Computed values

monoclinic MoIrGe2 (molybdenum iridium germanide) in P21, #4 was studied in PET-OMAD-S (machine-learned potential), where its G_VRH equals 73.65 GPa, its isotropic Young's modulus in the Voigt–Reuss–Hill (VRH) scheme equals 194.8 GPa, its ν_VRH equals 0.323, its longitudinal acoustic velocity (polycrystalline average) equals 4.811 km s⁻¹, its speed of sound (shear waves, polycrystal) equals 2.461 km s⁻¹ and its θD^el equals 334.4 K.
cubic TaCoW2 intermetallic in F-43m, #216 was studied in PBEsol (remark: not the ground state; without LO-TO splitting), where its highest optical phonon frequency at Γ equals 200 cm⁻¹.
Ge5SiN8 in R-3m (+0.75% biaxial strain in the (11-20) plane) was studied in PET-MAD-S 1.6+D3(BJ) (machine-learned potential), where its volume equals 9.6 A^3/atom.
Within rVV10, monoclinic WMoO6 (tungsten molybdenum oxide) in Pm, #6 is found to have a lowest optical phonon frequency at Γ (imaginary shown as negative) of 81.18 cm⁻¹.
Within SevenNet-l3i5 (machine-learned potential), tetragonal BaPbAl4Te8 (barium lead aluminum telluride) in P422, #89 (biaxially strained by +3% in the (001) plane) is found to have a volume of 36.4 A^3/atom.
trigonal GeSi2 in P-3m1, #164 was studied in PW91, where its lowest optical phonon frequency at Γ (imaginary shown as negative) equals 79.87 cm⁻¹.
Within Tersoff (force field), orthorhombic GeSi3 in Pmn21, #31 (biaxially strained by +1.5% in the (001) plane) is found to have a volume of 21.0 A^3/atom.
orthorhombic CoSO4 (cobaltous sulfate) in Cmcm, #63 (non-spin-polarized) was studied in PBE, where its energy relative to the ferromagnetically initialized state equals 973.3 meV per Co atom.
In2TeS in Ima2 was studied in PBE, where its volume equals 30.2 A^3/atom.
Within r2SCAN+rVV10, orthorhombic Nb2O5 (diniobium pentoxide) in Pmmn, #59 (under uniaxial strain of +2% in the [001] direction) is found to have a lowest optical phonon frequency at Γ (imaginary shown as negative) of 39.10 cm⁻¹.
MoSi3C4 in P3m1 was studied in PBEsol, where its lowest optical phonon frequency at Γ (imaginary shown as negative) equals 74.50 cm⁻¹.
monoclinic Co2Ni2GeSi3 in Pm, #6 was studied in PET-OMat-S (machine-learned potential), where its ΔHf equals -0.43 eV per atom.
cubic perovskite rubidium tantalate was studied in r2SCAN+D3(BJ)-ATM, where its ΔHf equals -2.87 eV per atom.
Within PBEsol, WC-type chromium monocarbide (biaxially strained by -2% in the (0001) plane) (remark: without LO-TO splitting) is found to have a highest optical phonon frequency at Γ of 644 cm⁻¹.
tetragonal LuTi2S4I in P4/mmm, #123 was studied in PBEsol+SOC (remark: doubtful: it includes the strain energy of another functional's geometry), where its ΔHf equals -1.32 eV per atom.
An isolated sheet of TiSnS4 (titanium tin sulfide) (lattice fixed to that of HfSnS4) was studied in PBE, where its ionization potential equals 6.53 eV.
Within RPBE, trigonal VSi5C6 in P3m1, #156 (remark: doubtful: it includes the strain energy of another functional's geometry) is found to have a ΔHf of -0.12 eV per atom.
MgMn3Te4 in P-4m2 was studied in HSE06, where its magnetic moment equals 0.00 μ_B/atom.
double perovskite MgPb2TeO6 in Fm-3m, #225 was studied in PBEsol, where its lowest optical phonon frequency at Γ (imaginary shown as negative) equals -117.3 cm⁻¹.
monoclinic Hf2VC3 (hafnium vanadium carbide) in C2/m, #12 was studied in rSCAN, where its N(E) within ~0.4 eV of EF equals 0.317 states/eV per atom.
TiTa2NbC4 in R3m (-2% biaxial strain in the (0001) plane) was studied in PBEsol, where its lattice constant a equals 3.059 Å, its c equals 30.93 Å, its crystallographic density Dx equals 10.94 g/cc, its ⟨dNN⟩ equals 2.178 Å, its shortest bond length from Nb to its first coordination sphere equals 2.196 Å and its longest center-to-vertex distance in the Nb coordination polyhedron equals 2.207 Å.
epsilon-titanium(II) hydride was studied in PBE, where its volume equals 7.2 A^3/atom. Experimentally, it has a volume of 7.25 Å³/atom (diffraction).
Within PBE, hexagonal InGaO3 (indium gallium oxide) in P63/mmc, #194 is found to have a volume of 12.0 A^3/atom. As measured, it has a volume of 11.42 Å³/atom (diffraction).
Within PBEsol, In2AlAs3 in P3m1 is found to have a crystallographic density Dx of 5.056 g/cc, a ⟨dNN⟩ of 2.541 Å, a lattice constant a of 4.210 Å, a c of 10.30 Å and an average distance from the As site to its 4 nearest neighbors of 2.578 Å.
CuAu-ordered AISe in P-4m2, #115 (biaxially strained by +1.5% in the (110) plane) was studied in LDA, where its strain energy equals 1.404 meV/atom and its mean in-plane stress (negative in compression) equals 0.601 GPa.
Within Stillinger-Weber (force field), trigonal Hg2STe in P3m1, #156 (under uniaxial strain of +2% in the [0001] direction) is found to have a strain energy of 1.966 meV/atom and an axial stress under uniaxial loading (tensile positive) of 1.092 GPa.
SnSi5C6 in P3m1 (-1.2% biaxial strain in the (10-10) plane) was studied in GFN1-xTB (tight binding), where its directionally averaged hole effective mass (harmonic mean) equals 1.199 m0, its strain energy equals 4.631 meV/atom and its mean in-plane stress (negative in compression) equals -5.419 GPa.
rhombohedral Ga5BN6 in R3, #146 was studied in PBEsol, where its electron band mass equals 0.23 m0.
orthorhombic Al3P2As in Imm2, #44 was studied in r2SCAN+D3(BJ) (remark: doubtful), where its electron band mass equals 0.32 m0.
Within LDA, hexagonal Sc3NSe3 in P-62m, #189 (under uniaxial strain of +1.5% in the [11-20] direction) is found to have a N(E) within ~0.2 eV of EF of 0.073 states/eV per atom.
tetragonal Ta2Nb2CN3 in I4/mmm, #139 (pressure: 7.5 GPa) was studied in r2SCAN, where its relative change in volume ΔV/V0 equals -2.152 %.
Within r2SCAN, monoclinic Au2PdInSn4 intermetallic in P2/m, #10 (ε_biax = +1.5% in the (001) plane, all other strains zero) is found to have a ⟨dNN⟩ of 2.783 Å, a shortest bond length from Pd to its first coordination sphere of 2.720 Å and a longest center-to-vertex distance in the Pd coordination polyhedron of 2.837 Å.